Computed values

Sr2ScSbO6 (space group P21/c) by G0W0 from r2SCAN, before the exciton -> calculated fundamental gap from G0W0 without electron–hole interaction 6.67 eV
Cu₅InSc₁₂ (space group Immm, orthorhombic), (001) surface by DFT (r2SCAN) -> E_surf 1.49 J m-2
O₄RuTa (space group Cmmm, orthorhombic) by DFT (r2SCAN) -> ΔHf -2.14 eV atom⁻¹
Sc5SiS4 (space group I4/m), pH: 7 by a Pourbaix diagram (r2SCAN, with tabulated energies of ions and oxides) -> thermodynamic driving force for aqueous decomposition at pH 7 and a potential of 0 V 1.66 eV atom⁻¹, mole fraction of constituent elements other than O and H leached or evolved as gas at 0 V, pH 7 40 %, volume ratio of oxygen-containing solid products to the parent phase at pH 7 and 0 V 1.0
N₆Sc₅Ta (space group C2/m, monoclinic), Zn at an interstitial site by DFT (r2SCAN) -> Zn–host binding energy for a single guest atom -7.96 eV, insertion voltage for a single Zn atom -3.98 V, volume change on inserting one Zn atom 18.1 Å³, Zn-induced change in net cell magnetic moment (one atom added) 0.00 Bohr magnetons
Fe₇Ni₅ (space group Cmmm, orthorhombic) by DFT (r2SCAN) -> average energy of a set of vacancies 1.57 eV
Pd₈Pu (space group I4/mmm, tetragonal) by DFT (r2SCAN) -> modulus of elasticity in shear 44 GPa, modulus of elasticity in tension 120 GPa
HfMn6Si6 (space group P6/mmm) by DFT (r2SCAN) -> bulk modulus K 177 GPa
hcp Y (space group P63/mmc), (20-21) surface by DFT (r2SCAN) -> work function φ 3.23 eV; vs measured: Y (P63/mmc): work function 3.1 eV (photoelectric measurement)
ZnBeSi2N4 (space group I-4), neutral N vacancy by DFT (r2SCAN) -> total magnetic moment change ΔM upon vacancy formation 1 Bohr magnetons
AsHgSb (space group R3m, rhombohedral) by r2SCAN+rVV10 -> atomic volume 28.7 Å^3/atom
Pd₆S (space group P4/mmm, tetragonal) by DFT (r2SCAN) -> net magnetic moment μ 0.00 μB per atom
Sr3Nb4O12 (space group Im-3) by DFT (r2SCAN) -> bulk modulus K 185 GPa
ordered PbBr₀.₅Cl₁.₅ (space group C2/m, monoclinic) by DD-r2SCANH with spin-orbit coupling -> excess of the smallest direct bandgap over the fundamental bandgap at the DD-r2SCANH level 0.11 eV
Ba4CeTiO8 (space group Cmmm) by hybrid DFT (HSE06) -> calculated minimum direct band gap 4.23 eV
Ruddlesden-Popper strontium orthotitanate by hybrid DFT (HSE06) -> HSE06 Fermi surface complexity factor for electrons 4.9, me* (HSE06, lightest direction) 0.42 m₀, minimum same-k energy spacing from the lowest conduction band to the next near the conduction band minimum in HSE06 0.84 eV, assured Fermi surface complexity factor for electrons from HSE06 3.4, assured electron DOS mass mde calculated with the HSE06 hybrid functional 1.38 m₀, HSE06 minimum same-k energy spacing from the lowest conduction band to the next near the conduction band minimum (up to 5 eV) 0.84 eV
Re₄Ti₅W (space group R-3m, rhombohedral) by DFT (r2SCAN) -> net magnetic moment μ 0.00 μB per atom
La₃OZn (space group Cmcm, orthorhombic), (010) surface by r2SCAN+rVV10 -> work function φ 2.97 eV
Bi₂O₈Ra₃ (space group R-3m, rhombohedral) by DFT (r2SCAN) -> calculated density 7.97 g/cc, formation energy ΔEcp relative to the most competing phases 86 meV per atom, cohesive energy (E_coh) 4.30 eV atom⁻¹
ordered Sn₀.₅Ge₀.₅O₂ (space group I4₁md, tetragonal) by hybrid DFT (HSE06) -> atomic volume 10.7 Å^3/atom
ordered InAs₀.₇₅P₀.₂₅ (space group P-43m, cubic), C at an interstitial site by r2SCAN+rVV10 -> volume change on inserting one C atom 20.0 Å³, C-induced change in net cell magnetic moment (one atom added) 1.93 Bohr magnetons
Dy5Zn3 (space group I4/mcm) by DFT (r2SCAN) -> ΔHf -0.27 eV atom⁻¹
Bi2Ga4O9 (space group Pbam) by hybrid DFT (HSE06) -> calculated minimum direct band gap 4.28 eV; vs measured: band gap 2.75 eV (powder)
Mg2CdWO6 (space group P21) by DFT (r2SCAN) -> bulk modulus K 158 GPa
Cd₂MgTe₄Zn (space group I-4, tetragonal) by r2SCANh -> atomic volume 33.1 Å^3/atom
ordered Hf₀.₅Ti₀.₅O₂ (space group P-1, triclinic), (-111) surface by DFT (r2SCAN) -> E_surf 1.09 J m-2
HgPt₂S₃ (space group P-3m1, trigonal) by DFT (r2SCAN) -> ΔHf -0.45 eV atom⁻¹
C₂SbTi₃ (space group P6₃/mmc, hexagonal) by DFT (PBEsol) -> modulus of elasticity in shear 101 GPa, modulus of elasticity in tension 253 GPa
ordered In₀.₇₅Ga₁.₂₅O₃ (space group Ia-3d, cubic), (110) surface by DFT (r2SCAN) (remark: perhaps lowered by a distortion) -> E_surf 1.58 J m-2
κ-gallium(III) oxide (space group Pna2₁, orthorhombic) by DFT (r2SCAN) -> calculated density 6.13 g/cc, formation energy ΔEcp relative to the most competing phases 16 meV per atom, cohesive energy (E_coh) 4.91 eV atom⁻¹; vs measured: Ga2O3 (C2/m): cohesive energy 4.94 eV per atom (heats of formation); Ga2O3 (corundum, R-3c): density 6.44 g/cm³ (calculated from unit cell)
O₁₂Sc₄Ti₃ (space group P-1, triclinic) by hybrid DFT (HSE06) -> calculated band gap Eg 4.53 eV
ErGaF6 (space group Fm-3m) by r2SCAN+rVV10 -> atomic volume 16.2 Å^3/atom